{"compound": "Ti3PdSi4", "space_group": "Pm, No. 6", "system": "+2% biaxial strain in the (001) plane", "method": "LDA", "density of states within about 0.2 eV of the Fermi energy [states/eV per atom]": 0.682}
{"compound": "NbRh3", "space_group": "Pm-3m", "method": "PBE", "density of states within about 0.2 eV of the Fermi energy [states/eV per atom]": 0.591, "Fermi velocity averaged over the Fermi surface [10⁵ m/s]": 5.092}
{"compound": "LaYV2O6", "space_group": "P-3m1, No. 164", "system": "spins ferromagnetic", "method": "PBEsol", "density of states within about 0.2 eV of the Fermi energy [states/eV per atom]": 0.450, "spin polarization P close to the Fermi level [%]": 63.39, "largest atomic spin magnetic moment [Bohr magnetons]": 1.279}
{"compound": "NbWMo", "space_group": "I4mm, No. 107", "method": "PBE", "density of states within about 0.2 eV of the Fermi energy [states/eV per atom]": 0.420, "Fermi velocity averaged over the Fermi surface [10⁵ m/s]": 8.196}
{"compound": "NbN (niobium nitride)", "space_group": "P6_3mc, No. 186", "method": "PBE", "density of states within about 0.2 eV of the Fermi energy [states/eV per atom]": 0.295, "Fermi velocity averaged over the Fermi surface [10⁵ m/s]": 3.216, "E − E(P63/mmc, form 1) [meV per atom]": 197.4}
{"compound": "PtPd4", "space_group": "R-3m, No. 166", "method": "PW91", "density of states within about 0.2 eV of the Fermi energy [states/eV per atom]": 1.980}
{"compound": "PtPd", "space_group": "I4_1/amd, No. 141", "system": "+3.6% shear strain between [001] and [110]", "method": "LDA", "density of states within about 0.2 eV of the Fermi energy [states/eV per atom]": 1.807, "Fermi velocity averaged over the Fermi surface [10⁵ m/s]": 2.952, "elastic strain energy [meV per atom]": 4.920, "τ [GPa]": 3.250}
{"compound": "IrRhCu6", "space_group": "P-6m2, No. 187", "method": "WC", "density of states within about 0.2 eV of the Fermi energy [states/eV per atom]": 0.908}
{"compound": "AuAg2In2", "space_group": "Aea2, No. 41", "system": "at 2 GPa", "method": "PBE", "remark": "doubtful", "density of states within about 0.2 eV of the Fermi energy [states/eV per atom]": 0.373}
{"compound": "Pd3Fe", "space_group": "Pm-3m, No. 221", "system": "on the lattice of Co3Fe", "method": "PBEsol", "density of states within about 0.2 eV of the Fermi energy [states/eV per atom]": 1.024, "Fermi velocity averaged over the Fermi surface [10⁵ m/s]": 3.237, "spin polarization P close to the Fermi level [%]": -47.95, "Voigt–Reuss–Hill shear modulus [GPa]": 194.8, "aggregate Young's modulus Y (VRH) [GPa]": 533.0, "c11 [GPa]": 811.0}
{"compound": "fcc rhodium", "measured": "shear modulus 154.2 GPa (single crystal, Voigt average of elastic constants measured at room temperature), Young's modulus 378.93 GPa (A1), C11 413 GPa (fcc, 300 K), C12 194 GPa (single crystal)", "method": "SCAN", "density of states within about 0.2 eV of the Fermi energy [states/eV per atom]": 1.184, "Fermi velocity averaged over the Fermi surface [10⁵ m/s]": 6.598, "Voigt–Reuss–Hill shear modulus [GPa]": 173.3, "aggregate Young's modulus Y (VRH) [GPa]": 435.0, "c11 [GPa]": 474.2, "c12 [GPa]": 206.4}
{"compound": "NbTi2Se6", "space_group": "C2/m, No. 12", "method": "PBE+D3(BJ)", "density of states within about 0.2 eV of the Fermi energy [states/eV per atom]": 0.451}
{"compound": "Nb4N5", "space_group": "I4/m", "system": "-4.5% biaxial strain in the (100) plane, other dimensions held", "method": "LDA", "density of states within about 0.2 eV of the Fermi energy [states/eV per atom]": 0.199}
{"compound": "B2 ruthenium aluminide", "system": "+2.4% biaxial strain in the (001) plane, other dimensions held", "method": "LDA", "density of states within about 0.2 eV of the Fermi energy [states/eV per atom]": 0.834, "Fermi velocity averaged over the Fermi surface [10⁵ m/s]": 5.334}
{"compound": "HfZrCN", "space_group": "P3m1", "system": "+1.2% uniaxial strain along [1-100]", "method": "r2SCAN", "density of states within about 0.2 eV of the Fermi energy [states/eV per atom]": 0.289, "Fermi velocity averaged over the Fermi surface [10⁵ m/s]": 5.494, "elastic strain energy [meV per atom]": 2.258, "uniaxial stress (tension positive) [GPa]": 5.011}
{"compound": "HfTa2C2Si", "space_group": "P-3m1, No. 164", "system": "at 10 GPa", "method": "WC", "density of states within about 0.2 eV of the Fermi energy [states/eV per atom]": 0.567}
{"compound": "MnCoSn2O6", "space_group": "R3, No. 146", "system": "-3.6% biaxial strain in the (0001) plane", "method": "PBEsol", "density of states within about 0.2 eV of the Fermi energy [states/eV per atom]": 0.587, "spin polarization P close to the Fermi level [%]": 97.06, "largest atomic spin magnetic moment [Bohr magnetons]": 4.126, "elastic strain energy [meV per atom]": 26.96, "mean in-plane stress σ_∥ (positive = tensile) [GPa]": -10.32}
{"compound": "TiGePTe2", "system": "freestanding sheet, -2% biaxial strain in its plane", "method": "PBE", "density of states within about 0.2 eV of the Fermi energy [states/eV per atom]": 0.493}
{"compound": "Nb6CN2", "space_group": "P-3m1, No. 164", "system": "-3% biaxial strain in the (0001) plane, other dimensions held", "method": "PBEsol", "remark": "doubtful: the average over energy may be far from the value at the Fermi level itself, and can even change the other way", "density of states within about 0.2 eV of the Fermi energy [states/eV per atom]": 0.406}
{"compound": "Mn3NiN (manganese nickel nitride)", "space_group": "P4/mmm, No. 123", "method": "PBE", "density of states within about 0.2 eV of the Fermi energy [states/eV per atom]": 0.877, "spin polarization P close to the Fermi level [%]": 54.27, "largest atomic spin magnetic moment [Bohr magnetons]": 2.754}
{"compound": "Ta2TiVC4", "space_group": "P2/m, No. 10", "system": "+3% biaxial strain in the (001) plane, other dimensions held", "method": "PBEsol", "density of states within about 0.2 eV of the Fermi energy [states/eV per atom]": 0.431, "elastic strain energy [meV per atom]": 39.64, "mean in-plane stress σ_∥ (positive = tensile) [GPa]": 19.81}
{"compound": "Hf2CN", "space_group": "P4/mmm, No. 123", "method": "PBEsol", "density of states within about 0.2 eV of the Fermi energy [states/eV per atom]": 0.215, "Fermi velocity averaged over the Fermi surface [10⁵ m/s]": 9.161}
{"compound": "η-Cu2In", "space_group": "P63/mmc", "method": "LDA", "density of states within about 0.2 eV of the Fermi energy [states/eV per atom]": 0.197}
{"compound": "TaMoC2", "space_group": "Imm2, No. 44", "method": "PBEsol", "density of states within about 0.2 eV of the Fermi energy [states/eV per atom]": 0.588, "Fermi velocity averaged over the Fermi surface [10⁵ m/s]": 3.344}